| Crystal | Symmetry | System | Method | Remark | Result | experimental value |
|---|---|---|---|---|---|---|
| tetragonal HgZn2Sn3P6 | P-4m2, tetragonal | (001)-plane biaxial strain: +3%, cell clamped out of plane | DFT-PBE | - | ⟨d_NN⟩ 2.532 Å; minimum first-shell distance around Sn 2.604 Å; maximum first-shell bond length around tin 2.609 Å | - |
| hexagonal NbSiC2 | P6_3mc, hexagonal | - | PET-OMAD-S (machine-learned potential) | - | atomic volume 12.2 Å³ per atom | - |
| cubic MgLu2Al | Fm-3m, cubic | - | DFT-PBEsol | - | atomic volume 22.4 Å³ per atom | - |
| hexagonal ScBiO3 | P6_3/mmc, hexagonal | - | WC | - | theoretical band gap E_g 1.87 eV | - |
| MgZnO2 | P-3m1 | -1.2% uniaxial strain along [11-20] | PET-MAD-S 1.6 (machine-learned potential) | - | lowest optical phonon frequency at Γ (imaginary shown as negative) 84.00 cm^-1 | - |
| tetragonal YSi2NbO8 | I-4m2, tetragonal | - | MACE-MPA-0+D3(BJ) (machine-learned potential) | - | Hill-averaged shear modulus G_H 78.87 GPa; aggregate Young's modulus Y (VRH) 208.6 GPa; C11 349.0 GPa; C12 66.73 GPa; C13 129.0 GPa; C33 442.0 GPa | - |
| monoclinic Cr2WMoN4 | Cm, monoclinic | +2.4% equibiaxial strain in (100) | DFT-PBE | - | atomic volume 9.5 Å³ per atom | - |
| hexagonal Ir6AgNi | P-6m2, hexagonal | - | DFT-PBEsol | - | density of electronic states g(E) within roughly 0.2 eV on either side of the Fermi level 1.741 states/eV per atom; spin polarisation near the Fermi level -11.42 %; highest spin moment of any atom 0.557 Bohr magnetons | - |
| hexagonal SrTiO3 | P6_3/mmc, hexagonal | - | LDA (VWN) | - | theoretical min. direct gap 1.717 eV | SrTiO3 (perovskite, Pm-3m): smallest direct gap = 3.75 eV (ellipsometry) |
| tetragonal Rh2NiAgAl12 | I4/mmm, tetragonal | at 4 GPa | DFT (r2SCAN) | - | atomic volume 14.5 Å³ per atom | - |
| tetragonal TaWCo6 | P4/mmm, tetragonal | -2.4% equibiaxial strain in (001) | DFT-PBEsol | - | relative change in the (001) interplanar spacing 2.267 % | - |
| tetragonal MnFe | P4/mmm, tetragonal | +2.4% strain along the [001] axis, no transverse cell relaxation | DFT-PBE | doubtful | density of electronic states g(E) within roughly 0.2 eV on either side of the Fermi level 1.610 states/eV per atom; average Fermi velocity 3.050 10⁵ m/s; E(ε) − E(0) 7.617 meV per atom; uniaxial stress (+ tensile, − compressive) 9.528 GPa | - |
| rhombohedral CdB2ZrO6 | R-3, rhombohedral | +2% equibiaxial strain in (0001) | DFT-PBEsol | - | atomic volume 11.0 Å³ per atom | - |
| Cd2SSe | P3m1 | - | MACE-MPA-0+D3(BJ) (machine-learned potential) | - | atomic volume 27.1 Å³ per atom | - |
| HfS2 | - | 2D form, isotropic in-plane strain of +1.5% | DFT-PBEsol | - | ionization potential (IP) 6.35 eV | - |
| CrTaS4 | - | 2D form | RPBE | not the ground state | E_vac − E_F 5.48 eV | - |
| tetragonal MgCdSn2P4 | I-4, tetragonal | +3% equibiaxial strain in (001) | HSE06@PBE | - | theoretical min. direct gap 1.377 eV | - |
| tetragonal In3N2Sb | I-4m2, tetragonal | - | MACE-MPA-0 (machine-learned potential) | - | atomic volume 21.4 Å³ per atom | - |
| tetragonal Fe7CoNi6 | P4/mmm, tetragonal | - | DFT-PBEsol | - | atomic volume 10.7 Å³ per atom | - |
| monoclinic H4MgCdO4 | C2/m, monoclinic | - | PBE+D3(BJ) | - | theoretical min. direct gap 2.960 eV | - |
| Nb3ReS4Se4 | P3m1 | at 4 GPa | PBE+D3(BJ) | - | cell length a 3.284 Å; length of lattice vector c 23.39 Å; crystallographic density D_x 6.911 g/cc; ⟨d_NN⟩ 2.480 Å; ⟨d_NN⟩ (Nb site, 6-fold coordination) 2.505 Å | - |
| greenockite (CdS) | - | uniaxial [11-20] strain of +3% | DFT-PBEsol | - | average transverse strain -1.130 % | - |
| Fe2Co3Pt | Cmmm | -1% biaxial strain in the (001) plane | DFT-PBE | - | net spin moment 1.85 μB per atom | - |
| hexagonal SrAlGe | P-6m2, hexagonal | - | DFT (r2SCAN) | doubtful: the smearing may have much effect on the result | lowest optical phonon frequency at Γ (imaginary shown as negative) 57.41 cm^-1 | - |
| rutile HfO2 | P42/mnm | - | PBE0@PBE | - | theoretical band gap E_g 6.50 eV | HfO2 (P21/c): band gap = 5.9 eV |
| tetragonal Y2CoAg | P4/mmm, tetragonal | - | DFT-PBEsol | doubtful | density of electronic states g(E) within roughly 0.2 eV on either side of the Fermi level 0.786 states/eV per atom | - |
| rock-salt LiBr | - | - | DFT-PBEsol | - | atomic volume 19.8 Å³ per atom | volume = 20.81 Å³/atom (diffraction) |
| zinc-blende NbN | - | - | DFT (r2SCAN) | - | density of electronic states g(E) within roughly 0.2 eV on either side of the Fermi level 0.669 states/eV per atom; average Fermi velocity 3.863 10⁵ m/s | - |
| hexagonal ZrSiC2 | P6_3mc, hexagonal | - | optB88-vdW | doubtful: it includes the strain energy of another functional's geometry | enthalpy of formation -0.09 eV/atom | - |
| GaAl5N6 | P3m1 | on the lattice of InAl5N6 | DFT (LDA) | - | theoretical band gap E_g 3.04 eV | - |
| rhombohedral Cs4BaNi3F12 | R-3m, rhombohedral | - | DFT (r2SCAN) | - | net spin moment 0.30 μB per atom | - |
| trigonal WTaSe3Te | P3m1, trigonal | - | DFT (LDA) | - | density of electronic states g(E) within roughly 0.2 eV on either side of the Fermi level 0.469 states/eV per atom | - |